compound, symmetry, system, functional, remark, result, measured
InGaAs2, P1, -, PBEsol+D3(BJ), doubtful: it includes the strain energy of another functional's geometry, E_form -0.2 eV per atom, -
Si, Ia-3, +2% biaxial strain in the (001) plane, EDIP (force field), -, mean atomic volume 19 Å³/atom, unstrained Si (Ia-3): volume 18.26 Å³/atom (diffraction)